DFT results

compound & space group & case & theory & remark & result & experimental value \\
\hline
BaRh2B2 & I4/mmm & - & r²SCAN & - & calculated band gap 0.00 eV & - \\
tetragonal Ba₄Zr₃TiO₁₂ & P4/mmm, tetragonal & - & r²SCAN & - & energy of formation -3.54 eV per atom & - \\
triclinic RbErBeCl₆ & P1, triclinic & no spin & r2SCAN+rVV10 & - & volume 27.0 Å³ per atom & - \\
orthorhombic Cu₂AlO₃ & Pmmn, orthorhombic & - & r2SCAN+U+rVV10 & without LO-TO splitting & top optical phonon 908 cm⁻¹ & - \\
half-Heusler YNiBi & - & - & r²SCAN & - & bulk modulus 88 GPa & - \\
orthorhombic Cr₂O₃F & Amm2, orthorhombic & - & r²SCAN & - & density 4.77 g/cm³; energy above competing phases 7 meV/atom; cohesive energy 5.18 eV/atom; states at Fermi level 0.19 per eV per atom & - \\
orthorhombic Zr₃N₂ & Immm, orthorhombic & - & r²SCAN & - & shear modulus 113 GPa; Young's modulus 284 GPa & - \\
hexagonal ScHf₃ & P6₃/mmc, hexagonal & - & r²SCAN & - & root-mean-square Fermi velocity 3.69 10⁵ m/s; plasma frequency along a 3.08 eV; plasma frequency along b 3.08 eV; plasma frequency along c 3.31 eV & - \\
trigonal Zn₃GaAl₄ & P3m1, trigonal & - & G0W0@r2SCAN & - & lifetime of electrons at 2 eV by G0W0 14.2 fs; inelastic mean free path of electrons at 2 eV by G0W0 19.5 nm; inelastic mean free path of electrons at 5 eV by G0W0 4.3 nm; lifetime of holes at 2 eV by G0W0 12.2 fs; inelastic mean free path of holes at 2 eV by G0W0 14.7 nm & - \\
orthorhombic GeS (germanium(II) sulfide) & Cmc2₁, orthorhombic & - & r2SCAN+D4 & - & energy of formation -0.19 eV per atom & GeS (orthorhombic, Pnma): formation enthalpy -69 kJ/mol \\
orthorhombic ZnBeO₂ & Pna2₁, orthorhombic & - & r²SCAN & - & calculated band gap 3.54 eV & - \\
tetragonal Ca₃YO₄ & I4/mmm, tetragonal & wavelength: 633, thickness: 10 & PBEsol, for the best-conducting or the mean polarisation & - & energy of the lowest plasmon for the best-conducting or the mean polarisation 2.19 eV & - \\
rhombohedral In₃Se₄ & R3̄m, rhombohedral & - & r2SCAN+rVV10 & - & shear modulus 20 GPa; Young's modulus 52 GPa & - \\
rhombohedral YAl₃(BO₃)₃(OH)₃ & R3, rhombohedral & - & r2SCAN, static, by perturbation theory & - & largest static d for like polarisations 0.61 pm/V; powder-averaged static d 0.44 pm/V & - \\
monoclinic Sb₃AsO₆ & P2₁, monoclinic & - & HSE06 & - & calculated least direct gap 4.80 eV; density 4.32 g/cm³; energy above competing phases 24 meV/atom & - \\
cubic TlAlF₆ & Fm3̄m, cubic & - & HSE06 & - & calculated band gap 5.34 eV & - \\
Au2TeI6 & C2/c & - & HSE06 & - & complexity factor of the holes in HSE06 1.6; hole mass in HSE06, in the lightest direction 0.89 mₑ; hole mass in HSE06, in the heaviest direction 6.67 mₑ; least vertical distance from the holes' band to the next, near its edge, in HSE06 0.11 eV; assured complexity factor of the holes in HSE06 1.6; assured density-of-states mass of the holes in HSE06 2.54 mₑ & - \\
tetragonal Nb₅BeSi₂ & I4/mcm, tetragonal & spin-orbit: if heavy & linear response in r2SCAN & - & electron-phonon coupling λ in r2SCAN, with any correction for spin-orbit coupling 0.77 & - \\
rhombohedral LaY₅Te₄ & R3̄m, rhombohedral & - & r2SCAN+rVV10 & - & density 5.80 g/cm³; energy above competing phases 155 meV/atom; cohesive energy 4.77 eV/atom; states at Fermi level 0.53 per eV per atom & - \\
tetragonal LaMgAsO & P4/nmm, tetragonal & - & HSE06 & - & net moment 0.00 μB per atom & - \\
hexagonal InGa₃Se₄ & P6₃mc, hexagonal & - & r2SCAN+rVV10 & - & shear modulus 18 GPa; Young's modulus 46 GPa & - \\
Li2CaGe2Te4 & R-3m & - & r2SCAN+rVV10 & - & shear modulus 26 GPa; Young's modulus 64 GPa & - \\
triclinic Fe₃WO₆ & P1, triclinic & double counting: following, bands: pbesol, kelvin: 600, wavelength: 633 & PBEsol+DMFT at 600 K with no U on the anions, paramagnetic, at long wavelengths & - & long-wave refractive index by DMFT 2.42 & - \\
LiNbZn6 & Fm-3m & - & r²SCAN & - & volume 14.9 Å³ per atom & - \\
tetragonal Li₃MgHf₈Zr₄N₁₆ & I4/mmm, tetragonal & wavelength: 633, thickness: 10 & PBEsol, for the best-conducting or the mean polarisation & - & energy of the lowest plasmon for the best-conducting or the mean polarisation 1.80 eV & - \\
hexagonal Pt₃InAs & P6̄m2, hexagonal & - & r2SCAN+rVV10 & - & volume 17.8 Å³ per atom & - \\
tetragonal LaNdO₂Te & I4mm, tetragonal & temperature: 300 & Boltzmann equation in r2SCAN & - & mean lattice thermal conductivity in r2SCAN at 300 K 7.6 W/(m K); lattice thermal conductivity in its worst direction at 300 K by the Boltzmann equation in r2SCAN 3.75 W/(m K); ratio of the best direction's lattice thermal conductivity to the worst's at 300 K by the Boltzmann equation in r2SCAN 2.54; mean width of the phonons, as a share of their frequency, at 300 K by the Boltzmann equation in r2SCAN 1.45 %; share of the lattice thermal conductivity that is tunnelling between modes at 300 K by the Boltzmann equation in r2SCAN 1.59 % & - \\
In3GaS4 & R3m & bands: hse06, direction: fastest, kelvin: 300, field: 100, length: 50 & ensemble Monte Carlo (on r2SCAN's valleys corrected by HSE06) & - & electron mobility along the field by Monte Carlo 480 cm²/(V s) & - \\
monoclinic FeTi₂SbO₈ & C2/m, monoclinic & - & r2SCAN+U & - & volume 10.8 Å³ per atom & - \\
trigonal LaNb₇O₁₉ & P321, trigonal & - & r²SCAN & - & volume 12.6 Å³ per atom & volume 12.58 Å³/atom (diffraction) \\
orthorhombic Cu₂TiSe₃ & Pmmn, orthorhombic & - & r²SCAN & - & energy of formation -0.76 eV per atom & - \\
SrFe2O4 & Pnma & - & HSE06, on the structure from r2SCAN+U & - & electronic permittivity 5.09 & - \\